DFT results

InGa2AlAs4 [R3m], Zn substituting for Ga (site 1 of 4), 1 in 12 by DFT (r2SCAN) -> energy of substitution 0.80 eV
Mn3Sn [P63/mmc], (0001) surface, 4.3 Å film by DFT (PBE) -> average distance from each atom to its closest neighbor 2.658 Å, slab thickness between the outermost nuclei 2.955 Å, minimum interatomic distance 2.624 Å
BaTl2(10-11) slab [P63/mmc], 8.0 Å film by DFT-LDA (remark: doubtful: it includes the strain energy of another functional's geometry) -> specific surface energy 0.75 J/m²
GaN, (110)-oriented film, about 11 Å thick, with Al for the outermost Ga by MS2 -> E_vac − E_VBM 5.55 eV
Cd3SSeTe [Imm2] by MACE-MPA-0 (machine-learned potential) -> bulk modulus K 41 GPa
MgPb2 [P-6m2], (11-20) surface, 3.5 Å film by DFT (PBEsol) -> average distance from each atom to its closest neighbor 3.094 Å, slab thickness between the outermost nuclei 1.947 Å, minimum interatomic distance 2.998 Å
Li2NbBiO6(11-20) slab [R-3], 7.8 Å film by HSE06@PBE -> calculated band gap 2.58 eV
HfSnGeSi3N8 [Pm] by PET-OMAD-S (machine-learned potential) -> θ_D from elastic constants 432.5 K
In [Fm-3m] by PET-MAD-S 1.6 (machine-learned potential) -> volume 26.0 A^3/atom [expt.: In (I4/mmm): volume = 25.49 Å³/atom (diffraction)]
Ag(110) slab, 8.8 Å film by SCC-DFTB (tight binding) -> specific surface energy 1.22 J/m² [expt.: Ag (Fm-3m): mean surface energy = 1.14 J/m²]
FeCoNi4B6 [Cm] by DFT-LDA -> net magnetization 0.05 μB/atom
antifluorite Na2Te(110) slab, 15.5 Å film by HSE06@PBE -> calculated band gap 2.74 eV
ordered NiSe0.5Te0.5 [R3m], 2D form, 1 layer by optB88-vdW -> D(E) averaged from about 0.2 eV below to about 0.2 eV above E_F 0.957 states/eV per atom
ordered ZnS0.5Te0.5(11-20) slab [R3m], 8.1 Å film by DFT-LDA -> E_vac − E_VBM 5.68 eV
B2 ScCd(110) slab, 12.3 Å film by WC -> D(E) averaged from about 0.2 eV below to about 0.2 eV above E_F 1.217 states/eV per atom
CrB-type ZrSi(010) slab, 19.9 Å film by DFT (PBEsol) (remark: doubtful: it includes the strain energy of another functional's geometry) -> specific surface energy 2.22 J/m²
MnCoF4, (100) film, about 10 Å thick ({110} on the underlying tetragonal axes) by HSE03 (remark: not the ground state) -> maximum site-projected spin moment 4.262 μ_B
In2Al5GaN2As6 [Cm] by DFT (PBE) -> average distance from Ga to the nearest atom 2.010 Å, average distance from Al to the nearest atom 2.112 Å
Ga2AlAs3(010) slab [Imm2], 18.1 Å film by PBE0@PBE -> calculated band gap 2.18 eV
MoFeP(010) slab [Pnma], 3.6 Å film by optB88-vdW (remark: doubtful: it includes the strain energy of another functional's geometry) -> specific surface energy 2.73 J/m²
Sn4Pt4SbS15 [P3m1] by r²SCAN+D3(BJ) -> a-axis lattice constant 7.300 Å, length of lattice vector c 10.76 Å
Fe(111) slab [Fm-3m], 15.7 Å film by DFT (r2SCAN) (remark: doubtful) -> specific surface energy 3.04 J/m² [expt.: Fe (Im-3m): mean surface energy = 2 J/m² (rounded value)]
Ga6AlAs6Sb [P1], neutral Sb on the Ga site (Sb_Ga) (site 3 of 6), 28-atom cell, from the pure elements by DFT (PBEsol) (remark: doubtful) -> formation energy 2.21 eV
CdZnTe2 [Pmn21], (100) surface, 6.8 Å film by BLYP+D3(BJ) -> E_vac − E_VBM 5.09 eV
HfTe2(001) slab [Fd-3m], 8.4 Å film by DFT (PBEsol) -> E_vac − E_VBM 5.04 eV
WMoC [P21212], neutral C vacancy (next to 4 Mo and 2 W), 24-atom cell by r²SCAN+rVV10 -> D(E) averaged from about 0.4 eV below to about 0.4 eV above E_F 0.502 states/eV per atom
Mo2VS4Se2 [Cm] by PBE+D3(BJ) -> E_f -0.89 eV atom⁻¹
In2PN [P-4m2] by RPBE -> volume 21.3 A^3/atom
hcp Lu by PBE+D3(BJ)+SOC -> D(E) averaged from about 0.2 eV below to about 0.2 eV above E_F 1.734 states/eV per atom, mean Fermi velocity ⟨v_F⟩ 2.784 10⁵ m/s
HfNbC2 [R-3m] by DFT (PBEsol) -> volume 11.6 A^3/atom
wakefieldite (YVO4), (100) surface plane, 10.7 Å film by DFT (PBEsol) -> electron affinity (EA) 4.54 eV
chalcopyrite AgGaS2 [I-42d], (110) surface, 6.1 Å film by r²SCAN+D4 -> specific surface energy 0.60 J/m²